With r²SCAN, we obtain for the (11-20) surface of wurtzite InP (P63mc) (4.2 Å film) a mean nearest-neighbour distance of 2.485 Å, a slab thickness between the outermost nuclei of 2.495 Å and a closest atom–atom distance of 2.485 Å.

With PBEsol, we obtain for the (100) surface of HfNiGe2 (Pmn21) (7.8 Å film) a N(E) within ~0.2 eV of E_F of 0.535 states/eV per atom.

With PBE, we obtain for the (11-20) surface of SrCuP (P63/mmc) (8.3 Å film) a mean nearest-neighbour distance of 2.523 Å, a slab thickness between the outermost nuclei of 6.263 Å and a closest atom–atom distance of 2.248 Å.

Calculations on a neutral oxygen vacancy in ZnO (Imm2, #44) (biaxially strained by -4.5% in the (110) plane, cell of 32 atoms) with PBEsol yield an average outward relaxation of the first-neighbor shell around the defect of -0.249 Å and a greatest distance moved by any host atom of 0.310 Å.

With PBE, we obtain for a neutral vanadium vacancy (6-fold site) in Ta₂VN₃ (P3, #143) (36-atom supercell, referenced to the pure elements) an E_f of 3.27 eV.

With PBEsol, we obtain for Li₃NbTe₃S (R3m, #160) a bulk modulus B of 9 GPa.

Calculations on zinc-blende FeN (F-43m) with WC yield a volume per atom of 9.2 Å³/atom. Experiment gives it a volume of 9.99 Å³/atom (diffraction).

Calculations on KScHf2O6 (Pmm2) with SevenNet-0 (machine-learned potential) yield a formation enthalpy of -3.15 eV per atom.

With BLYP+D3, we obtain for a cadmium-for-aluminum substitution (site 2 of 2) in InAlN₂ (P3m1, #156) (1 out of 8) (remark: doubtful) a net μ_spin per cell of 0.000 μ_B and a largest on-site spin moment of 0.000 μ_B.

With AM05, we obtain for SnSi₃ (R3̄m, #166) a N(E) within ~0.4 eV of E_F of 0.099 states/eV per atom.

Calculations on Si substituting for Ga in InGaZnO4 (R3m) (25% Si) with r²SCAN yield a calculated largest energy gap near the Fermi level of 1.578 eV and a calculated energy gap between occupied and unoccupied states of 0.000 eV. As measured, undoped InGaZnO4 (R-3m) has a band gap of 3.5 eV (single crystal).

Calculations on MoSi₃C₄ (P3m1, #156) with vdW-DF-C09 yield a N(E) within ~0.2 eV of E_F of 0.170 states/eV per atom.

Calculations on the WGeSi(110) surface (I4mm, #107) (6.9 Å thick film) with rev-vdW-DF2 yield a vacuum work function of 4.57 eV.

With PBE+D3(BJ), we obtain for YBr₃ (C2/m, #12) (remark: doubtful) a hole effective mass (harmonic mean over directions) of 1.112 m_0.

With RPBE, we obtain for an antimony-for-lead substitution in PbSi₂N₄ (I4̄2d, #122) (1 out of 4) (remark: doubtful) a net μ_spin per cell of 0.421 μ_B and a largest on-site spin moment of 0.070 μ_B.

Calculations on a neutral selenium vacancy in WMoS₃Se (P3m1, #156) (24-atom host supercell) with HSE06 yield a calculated largest energy gap near the Fermi level of 1.054 eV and a calculated energy gap between occupied and unoccupied states of 1.054 eV.

Calculations on SnGeO₄ (I4̄m2, #119) with GLLB-SC yield a calculated E_g (direct) of 3.941 eV.

Calculations on the Sn₂CGe(112̄0) surface (R3m, #160) (5.8 Å thick film) with PET-OMat-S (machine-learned potential) yield a surface energy of 0.30 J m⁻².

With PET-OMat-S (machine-learned potential), we obtain for HfZrCN (P4/mmm, #123) a formation enthalpy of -1.43 eV per atom.

With r²SCAN, we obtain for the (110) surface of zinc-blende AlAs (F-43m) (10.0 Å film) an EA of 4.44 eV. Experiment gives AlAs (F-43m) an electron affinity of 3.5 eV (300 K).

Calculations on the Nb(111) surface (4.7 Å thick film) with rev-vdW-DF2 yield a N(E) within ~0.2 eV of E_F of 0.863 states/eV per atom.

With LDA, we obtain for zircon-type YAsO₄ a bulk modulus B of 148 GPa. In experiments on it, the bulk modulus is 142 GPa (zircon, powder, 300 K, high-pressure XRD).

Calculations on CsRb₂Sn₃I₉ (P3̄m1, #164) with PET-OMAD-S (machine-learned potential) yield a maximum zone-centre vibrational frequency of the computational cell of 130.8 cm^-1.

Calculations on a neutral Si vacancy (next to 4 Ge) in Ge3Si (P-1) (32-atom cell, Ge-rich) with PBE yield an E_f of 2.15 eV.